First-principles data

At the HSE06 level, MnWO4 in P-1 shows a DOS within ~0.4 eV of EF of 0.017 states/eV per atom and a maximum atom-resolved spin moment of 4.376 Bohr magnetons. Measurements on MnWO4 (wolframite, monoclinic P2/c) find an ordered moment of 4.5 μB (for Mn, 9 K, neutron diffraction).
According to optB88-vdW, TiZrSe4 in #10 has a DOS within ~0.4 eV of EF of 0.265 states/eV per atom.
At the r²SCAN level, NiZr5Sb3 in #193 shows a DOS within ~0.4 eV of EF of 0.624 states/eV per atom.
According to HSE06, Co substituting for Fe (site 1 of 2) in Fe6AlGe in P-6m2 (1 in 18) has a DOS within ~0.4 eV of EF of 0.375 states/eV per atom, a spin polarisation in the vicinity of the Fermi level of -33.44 %, a net spin magnetic moment per cell of 48.31 Bohr magnetons and a maximum atom-resolved spin moment of 2.964 Bohr magnetons.